First-principles data

With EAM (force field), we obtain for Fe4 Ni1 (space group Fmmm) a volume of 11.5 Å³/atom.
Calculations on Hg1 N2 Zr1 (space group R-3m) with vdW-DF-cx yield a volume of 13.3 Å³/atom.
With GFN1-xTB (tight binding), we obtain for RuCoNi2Si8 (space group R3m) (at 8 GPa) a volume of 14.1 Å³/atom.
With DFT (PBE), we obtain for Hf1 N5 Nb4 (space group I4/m) a volume of 11.0 Å³/atom.
Calculations on S1 Ti1 (space group F-43m) with DFT (PBE) yield a volume of 20.4 Å³/atom. When S1 Ti1 (R-3m) is measured, the volume is 14.86 Å³/atom (diffraction).
Calculations on As1 In8 N7 (space group Cm) (-1% equibiaxial strain in (100)) with DFT (PBE) yield a volume of 17.2 Å³/atom.
With DFT (PBEsol), we obtain for ordered TiSi0.5Ge0.5 (space group Pmmm) (+3% equibiaxial strain in (001)) a volume of 15.1 Å³/atom.
With PBE+U, we obtain for Co12 Eu2 Si7 (space group P-6) a volume of 12.9 Å³/atom.
With DFT (PBEsol), we obtain for Y2O3 (space group R-3c) a volume of 14.3 Å³/atom. In experiments on Y2O3 (Ia-3), the volume is 14.91 Å³/atom (diffraction).
With CHGNet 0.3.0 (machine-learned potential), we obtain for Hf1 O8 Sn1 Zr2 (space group Amm2) (-0.5% equibiaxial strain in (010)) a volume of 11.6 Å³/atom.
With optB88-vdW, we obtain for Pb1 Se2 Sn3 Te2 (space group I4/mmm) (+1.5% equibiaxial strain in (001)) a volume of 32.6 Å³/atom.
With MACE-MPA-0+D3(BJ) (machine-learned potential), we obtain for Br6 Cs2 Se1 (space group Fm-3m) (uniaxially strained by -2.4% along [111]) a volume of 34.6 Å³/atom.